Simulation summary

CdLi2Cl4 in Cmmm by an optimally tuned hybrid with spin-orbit coupling → calculated band gap 7.2 eV
Rb2BaW2O8 in R-3m by r2SCAN → volume 18 Å³/atom
UCu2Si2 in I4/mmm by r2SCAN → largest atomic moment 2.35 μB, magnetisation 0.00 T, size of the spin polarisation at Fermi level 0.0 %, lead of parallel spins over the best other order -4 meV per magnetic atom; vs measured: ordered moment 2 μB (for U, neutron powder diffraction), saturation moment per atom 0.35 μB (single crystal, 2 K, magnetisation)
ZrPd2 in I4/mmm by r2SCAN → energy of formation -0.8 eV/atom
NbOF3 in Cmcm by r2SCAN+rVV10 → energy of formation -3.3 eV/atom
Pd2SrAs2 in I4/mmm by r2SCAN → density 7.53 g/cm³, energy above competing phases -1 meV/atom, cohesive energy 3.98 eV/atom, states at Fermi level 0.38 per eV per atom
LiSc2Ru in Fm-3m, (111) surface by r2SCAN+rVV10 → work function 2.9 eV
PbLi2F6 in R-3 by r2SCAN+rVV10 → energy of formation -2.6 eV/atom
(0001) ZnK4P2 surface in R-3m by HSE06, with the vacuum from r2SCAN+rVV10 → ionisation energy by HSE06 at the most stable face 2.84 eV, electron affinity by HSE06 1.15 eV
TiBaRa2O5 in I4/mcm by r2SCAN → calculated least direct gap 3.24 eV
LiKSO4 in P63 by r2SCAN → net moment 0.0 μB/atom
VKTeO5 in P21/c by r2SCAN → net moment 0.0 μB/atom
(001) ZrS surface in P4/nmm by PBE → surface energy 0.3 J/m2
SrAs2O6 in P-31m by r2SCAN → volume 12 Å³/atom
diamond cubic Si in Fd-3m, (100) surface by r2SCAN → ionization energy 5.1 eV; vs measured: ionisation energy 5.3 eV (diamond, single crystal, (100) face, clean 2x1 reconstructed surface)
PdHfGe in Pnma by r2SCAN → net moment 0.0 μB/atom
Ni3La2 in P-3m1 by PBE → energy of formation -0.2 eV/atom
Hg2CrO5 in C2/m by r2SCAN → density 6.62 g/cm³, cohesive energy 3.42 eV/atom
Ba2H2Te in P-3m1 by HSE06 → calculated least direct gap 2.90 eV
Pd15Ca3Sb2 in P4/mmm by r2SCAN → density 9.72 g/cm³, energy above competing phases 40 meV/atom, cohesive energy 4.12 eV/atom, states at Fermi level 0.52 per eV per atom
FeCrP2 in P63/mmc by r2SCAN → volume 12 Å³/atom
CN on the C face of 3C-SiC(111) at +2.5% strain by VASP (PBE) (remark: counted from the hydrogen-terminated face) → added surface stress -2.34 N/m
Ni2Th2La in Cmmm by r2SCAN+rVV10 → volume 24 Å³/atom
InNi2Sc2 in P4/mbm, point defect H_i by r2SCAN → binding energy of one added H atom 0.52 eV, volume that one added H atom takes up 2.0 Å³, change of the cell's net moment with one H atom added 0.00 μB